Calculated properties

| Crystal | Space group | System | Theory | Remark | Result | expt. |
|---|---|---|---|---|---|---|
| Ti₂ScLiO₆ | R3 | neutral Li vacancy, 40 atoms/cell | r2SCAN meta-GGA | - | total spin moment per cell 1 Bohr magnetons; largest local spin magnetic moment μ_spin 0.150 Bohr magnetons | - |
| Cu₃Pd₂Y₂ | C2/m | - | r2SCAN meta-GGA | - | V/N 17.6 Å³ per atom | - |
| CaRb₂Br₄ | C2/m | (001)-oriented surface, 8.1 Å thick layer | HSE06 hybrid DFT | - | γ_surf 0.14 J m⁻² | - |
| ordered InAs₀.₄Sb₀.₆ | C2/m | neutral O at an interstitial site, relative to the pure elements, supercell of 30 atoms | HSE06 hybrid DFT | doubtful: it includes the strain energy of another functional's geometry | ΔEf -1.44 eV | - |
| InZnCsP₂ | C2/m | - | PET-OMat-S (machine-learned potential) | - | lowest q = 0 optical phonon frequency ν_opt (minus sign if imaginary) 38.00 cm^-1 | - |
| V4W3Cr | P4/mmm | (110) surface, 10.7 Å film | HSE06 hybrid DFT | doubtful: it includes the strain energy of another functional's geometry | γ_surf 3.23 J m⁻² | - |
| Sc3Au2Zn4 | C2/m | - | r2SCAN meta-GGA | - | E_form -0.59 eV/atom | - |
| CeTeCl | - | slab model of the (001) surface, thickness ≈ 8 Å, Se substituted for the outermost Te | DFT (PBEsol) | - | mean distance to the closest neighbouring atom 3.032 Å; z_max − z_min of the atomic positions 5.540 Å; nearest-neighbour distance from a substitution site to the rest of the slab 3.224 Å | - |
| ZnPtSr | P6₃/mmc | (11-20)-oriented surface, 4.3 Å thick layer | DFT (PBEsol) | doubtful | electronic DOS in a window of about ±0.2 eV centered on the Fermi energy 0.285 states/eV per atom | - |
| NiCo₂Ru | R3m | (11-20)-oriented surface, 5.1 Å thick layer | r2SCAN meta-GGA | - | magnetic moment 1.45 μB/atom | - |
| half-Heusler IrTiAs | F-43m | - | HSE06 hybrid DFT | - | vL (polycrystal) 5.359 km s⁻¹; S-wave velocity of the polycrystalline material 2.708 km s⁻¹; Debye characteristic temperature from elastic data 352.3 K | - |
| ordered Cs₀.₅Rb₀.₅YSe₂ | P-6m2 | neutral Rb-on-Cs antisite, relative to the pure elements, supercell of 32 atoms | r2SCAN meta-GGA | - | ΔEf 0.05 eV | - |
| Al₂In₂BAs₅ | R3m | - | r2SCAN meta-GGA | - | a 4.024 Å; unit-cell parameter c 49.87 Å; ρ 4.767 g cm⁻³; mean distance to the closest neighbouring atom 2.404 Å; shortest interatomic distance 2.076 Å | - |
| Ba3RuN3 | P63/m | (0001) surface, 5.5 Å film | HISS | - | electronic DOS in a window of about ±0.2 eV centered on the Fermi energy 1.105 states/eV per atom | - |
| BaPdCl4 | Pbcn | - | PBEsol+DMFT | - | largest lasting magnetic moment of any d shell in the paramagnetic regime 0.025 Bohr magnetons; largest instantaneous d-electron local moment 0.807 Bohr magnetons | - |
| MgCd3S3Te | Cm | neutral Cd vacancy (site 4 of 6), 32-atom cell, from the pure elements | DFT-LDA | doubtful: it includes the strain energy of another functional's geometry | ΔEf 2.65 eV | - |
| VIrRh4 | Cmmm | - | HSE06 hybrid DFT | - | electronic DOS in a window of about ±0.4 eV centered on the Fermi energy 0.536 states/eV per atom | - |
| ordered CuSnAsP₀.₅Sb₀.₅ | P1 | - | HSE06 hybrid DFT | doubtful: it includes the strain energy of another functional's geometry | E_form 0.02 eV/atom | - |
| AuCs₅Br₄ | I4/mmm | (001)-oriented surface, 18.0 Å thick layer | AM05 | doubtful: it includes the strain energy of another functional's geometry | γ_surf 0.09 J m⁻² | - |
| NiWO4 | P2/c | - | N12 | not the ground state | largest local spin magnetic moment μ_spin 1.503 Bohr magnetons | ordered moment 2.25 μB (single crystal, for Ni, single-crystal neutron diffraction) |
| Ni₂ScP₂ | I4/mmm | (100)-oriented surface, 5.6 Å thick layer | PBEsol+DMFT | - | largest lasting magnetic moment of any d shell in the paramagnetic regime 0.050 Bohr magnetons; largest instantaneous d-electron local moment 0.976 Bohr magnetons; effective mass enhancement 1.140 | - |
| Ta2W3Mo2 | C2/m | - | DFT (PBEsol) | - | electronic DOS in a window of about ±0.4 eV centered on the Fermi energy 0.455 states/eV per atom; Hill shear modulus 119.5 GPa; E_VRH 313.4 GPa; νH 0.312 | - |
| TiTaMn | - | (110) film, about 11 Å thick | r2SCAN meta-GGA | - | electronic DOS in a window of about ±0.2 eV centered on the Fermi energy 0.751 states/eV per atom | - |
| MgZn2Se2Te | Imm2 | (100) surface, 8.3 Å film | r2SCAN meta-GGA | - | ionization potential 5.98 eV | - |